Computed values

[the filling of voids (a learned potential's choice of filling)] InNiF6 (space group C2, #5), element: Li: lithium atoms accommodated per host formula unit = 1
[r2SCAN] PtAgIn3Al (space group P4/nmm): volume per atom = 22 Å³/atom
[r2SCAN] B20 RhSi (space group P2_13, #198): G = 95.4 GPa, modulus of elasticity = 253 GPa
[r2SCAN] Pb2CdHgSr4 (space group R-3m, #166): volume per atom = 33 Å³/atom
[r2SCAN+U] VTlF3 (space group Pm-3m, #221): volume per atom = 15 Å³/atom
[r2SCAN+U] Ti3Tl4F13 (space group C2, #5): calculated density = 5.90 g/cm3, decomposition energy (negative if stable) = 34 meV per atom
[r2SCAN+rVV10] CsMn2CuSb2 (space group I4mm): magnetization M = 0.0 μB per atom
[r2SCAN] LiSrC2N (space group P1), no spin: calculated density = 3.03 g/cm3, cohesive energy = 5.14 eV per atom
[r2SCAN] Fe5LiS8 (space group R-3m, #166): calculated density = 3.68 g/cm3, cohesive energy = 4.06 eV per atom, DOS at the Fermi level = 0.19 per eV per atom
[r2SCAN] Ni2Ta5Ge3 (space group P2_1/m, #11): calculated density = 13.33 g/cm3, decomposition energy (negative if stable) = 62 meV per atom, cohesive energy = 6.43 eV per atom, DOS at the Fermi level = 0.51 per eV per atom
[HSE06] AgSbCl6 (space group R-3, #148): calculated band gap Eg = 2.1 eV
[HSE06] LiYF4 (space group I41/a): calculated band gap Eg = 10.4 eV; vs observed: band gap 10.3 eV (scheelite, single crystal)
[r2SCAN] Fe4Cu2S7 (space group C2, #5): heat of formation = -0.5 eV per atom
[r2SCAN+rVV10] CuReO4 (space group C2/c): volume per atom = 12 Å³/atom
[PBEsol+DMFT at 600 K] NiMo2O6 (space group P42/mnm), double counting: following, kelvin: 600: magnetic-ion contribution to the states at the poorer edge of that gap = 0.0 %
[HSE06] NbTeSCl2 (space group Cm, #8): calculated band gap Eg = 1.6 eV
[r2SCAN+rVV10] AcLuS3 (space group Cmcm, #63): mass of sulfur liberated in step 1 relative to initial sample mass = 5.1 %
[PBEsol+DMFT at 600 K with a fixed double counting] PtCo5 (space group P-62m, #189), double counting: fixed, kelvin: 600: proportion of states on the magnetic ions at the poorer edge of the DMFT band gap, defined as 0 if the gap is absent or set by a broad band = 0.0 %, average long-lived magnetic moment of the Co atoms from DMFT = 0.8 μB
[r2SCAN] Hf2IrGe (space group P21/m): calculated density = 13.77 g/cm3, decomposition energy (negative if stable) = 18 meV per atom, cohesive energy = 6.81 eV per atom, DOS at the Fermi level = 0.66 per eV per atom
[r2SCAN+rVV10] Cs3Rb3Au2N12 (space group C2/m, #12): calculated density = 4.59 g/cm3, cohesive energy = 3.74 eV per atom
[r2SCAN] UO3 (space group P2/m, #10): volume per atom = 19 Å³/atom; vs observed: UO3 (Pm-3m): volume 17.82 Å³/atom (diffraction)
[a study of an altermagnet's splitting in HSE06 (with r2SCAN+U's k-mesh correction)] FeMgCl4 (space group Fdd2, #43) (remark: from a coarse k-mesh): mean altermagnetic spin-splitting energy calculated with the HSE06 hybrid functional = 0.033 eV
[r2SCAN+U] MnCs2O4 (space group Pnma, #62): calculated band gap Eg = 0.4 eV
[r2SCAN] Cs2Te3 (space group Cmc21): heat of formation = -0.9 eV per atom